{"compound": "CdZn2O3", "space_group": "Cm, no. 8", "system": "uniaxial [010] strain of +2%", "method": "PET-OMat-S (machine-learned potential)", "strain-induced change in total energy [meV per atom]": 1.592, "longitudinal stress in uniaxial tension (+) or compression (−) [GPa]": 1.810}
{"compound": "RuGe", "space_group": "Pm-3m, no. 221", "method": "MACE-MPA-0 (machine-learned potential)", "G_VRH [GPa]": 84.57, "aggregate Young's modulus Y (VRH) [GPa]": 228.2, "elastic constant C11 [GPa]": 422.9, "elastic constant C12 [GPa]": 167.4, "elastic constant C44 [GPa]": 63.78, "Poisson's ratio from the Hill-averaged bulk and shear moduli": 0.349}
{"compound": "zinc-blende tantalum carbide", "method": "r2SCAN", "cell volume per atom [A^3/atom]": 13.9, "expt.": "TaC (Fm-3m): volume = 11.04 Å³/atom (diffraction)"}
{"compound": "Sc2GaAlN4", "space_group": "Cm, no. 8", "method": "PBE", "smallest first-neighbour distance of nitrogen [angstrom]": 2.090, "largest N–ligand distance in the first coordination shell [angstrom]": 2.325}
{"compound": "Pb2HfTiO6", "space_group": "R3m", "method": "PBE", "computed lowest direct band-gap energy E_dir [eV]": 2.766}
{"compound": "GeSn5N8", "space_group": "I-4", "method": "PBE", "lowest optical-branch frequency at the BZ center (negative for an imaginary mode) [cm^-1]": 80.12}
{"compound": "MoSeTe", "space_group": "P-6m2, no. 187", "system": "uniaxial [1-100] strain of +1.5%", "method": "r2SCAN", "computed band gap E_g [eV]": 0.52}
{"compound": "Ge2SiN4", "space_group": "R3m, no. 160", "system": "+4.5% (11-20) biaxial strain", "method": "PBEsol", "remark": "doubtful", "hole effective mass m_h* harmonically averaged over directions [mₑ]": 0.954}
{"compound": "LuYIn2O6", "space_group": "Imm2, no. 44", "method": "LDA", "hole effective mass m_h* harmonically averaged over directions [mₑ]": 1.311}
{"compound": "TaSnPt2Te8", "space_group": "P2/m, no. 10", "method": "r²SCAN+D3(BJ)", "lattice parameter a [angstrom]": 5.900, "lattice parameter b [angstrom]": 8.204, "cell parameter along the c axis [angstrom]": 6.909, "volumetric mass density [g/cm³]": 8.493, "average nearest-neighbor distance [angstrom]": 2.753, "β (conventional cell) [°]": 90.12}
{"compound": "face-centered cubic rhodium", "method": "r2SCAN", "cell volume per atom [A^3/atom]": 14.0, "expt.": "volume = 13.75 Å³/atom (diffraction)"}
{"compound": "hcp Ag", "space_group": "P63/mmc", "method": "r2SCAN", "cell volume per atom [A^3/atom]": 17.3, "expt.": "volume = 17.81 Å³/atom (diffraction)"}
{"compound": "cubic indium phosphide", "space_group": "F-43m, no. 216", "system": "-1% (001) biaxial strain", "method": "PBE+D4", "hole effective mass m_h* harmonically averaged over directions [mₑ]": 0.127, "strain-induced change in total energy [meV per atom]": 1.398, "mean biaxial stress (tension positive) [GPa]": -0.879, "expt.": "unstrained InP (sphalerite, F-43m): hole mass = 0.4 m_e"}
{"compound": "SnSrNb2O6", "space_group": "P4/mmm", "method": "PBE", "heat of formation [eV/atom]": -2.37}
{"compound": "MoNbN2", "space_group": "P321", "method": "MACE-MPA-0 (machine-learned potential)", "cell volume per atom [A^3/atom]": 11.1}
{"compound": "B20 ruthenium monosilicide", "method": "PBEsol0", "remark": "doubtful: the step to a band edge, which was taken from another method's bands, may not hold here", "computed band gap E_g [eV]": 1.35, "expt.": "band gap = 0.26 eV (electrical transport)"}
{"compound": "BiSbI6", "system": "freestanding sheet", "method": "LDA", "computed band gap E_g [eV]": 2.26}
{"compound": "ScGaO3", "space_group": "P63/mmc, no. 194", "method": "LDA", "cell volume per atom [A^3/atom]": 10.6}
{"compound": "beta-mercurous molybdate", "method": "r²SCAN+D3(BJ)", "remark": "doubtful", "electron effective mass m* [mₑ]": 1.04}
{"compound": "SrPbTi2O6", "space_group": "P4/mmm", "method": "PBE", "remark": "doubtful", "electron effective mass m* [mₑ]": 0.63}
{"compound": "NaCu3O2", "space_group": "R-3m, no. 166", "system": "pressure: 10 GPa", "method": "PBEsol", "remark": "without LO-TO splitting", "highest optical phonon frequency at Γ [cm^-1]": 746}
{"compound": "Ru5GeSi2", "space_group": "P2/m, no. 10", "system": "under biaxial strain of -3% in the (100) plane, other dimensions fixed", "method": "RPBE", "remark": "doubtful: the average over energy may be far from the value at the Fermi level itself, and can even change the other way", "density of states within about 0.4 eV of the Fermi energy [states/eV per atom]": 0.698}
{"compound": "InAlPAs", "space_group": "R3m", "system": "on the lattice of InGaPAs", "method": "PBE0", "computed band gap E_g [eV]": 2.21}
{"compound": "MgHfO3", "space_group": "Cmce", "method": "LAK", "electron effective mass m* [mₑ]": 0.60}